Simulation summary

compound & space group & case & theory & remark & result & observed \\
\hline
C16 Zr2Ni & I4/mcm & - & r2SCAN+D3 & - & second-order elastic constant C33 167 GPa; second-order elastic constant C44 26.0 GPa; second-order elastic constant C66 4.4 GPa & C33 = 144.8 GPa (single crystal, 293 K), C44 = 23.99 GPa (single crystal, 293 K), C66 = 9.66 GPa (single crystal, 293 K) \\
Hf₂SnC MAX phase & - & - & r2SCAN meta-GGA & - & a 3.337 Å; c lattice constant 14.360 Å & a = 3.32, c = 14.388 Å \\
PbHfO₃ & Pbam & - & r2SCAN0 & - & second-order elastic constant C33 271 GPa; second-order elastic constant C44 83.3 GPa; second-order elastic constant C66 89.7 GPa & - \\
β-alumina (NaAl₁₁O₁₇) & - & - & vdW-DF-cx & - & bulk modulus B_0 156 GPa & bulk modulus = 150 GPa (beta alumina, ceramic, nominal composition) \\
L21 Co₂TiAl & - & - & optB88-vdW & - & V/N 12.3 Å³/atom & - \\
perovskite SmScO₃ & - & r²SCAN-relaxed geometry & DD-RSH-CAM & 4f levels left out & theoretical band gap 7.60 eV & SmScO3 (Pnma): optical gap = 5.55 eV (from extrapolating the direct absorption edge, at an unstated temperature, by spectroscopic ellipsometry, on a film) \\
NaAsSe2 & Pbca & on the r2SCAN+rVV10 structure & G0W0 from r2SCAN & - & theoretical E_g (direct) 2.02 eV & NaAsSe2 (Pc): band gap = 1.75 eV (powder, optical absorption edge) \\
Nb₃Se₅Cl₇ & P2₁/m & - & HSE06+D3 & - & V/N 23.6 Å³/atom & volume = 24.81 Å³/atom (diffraction) \\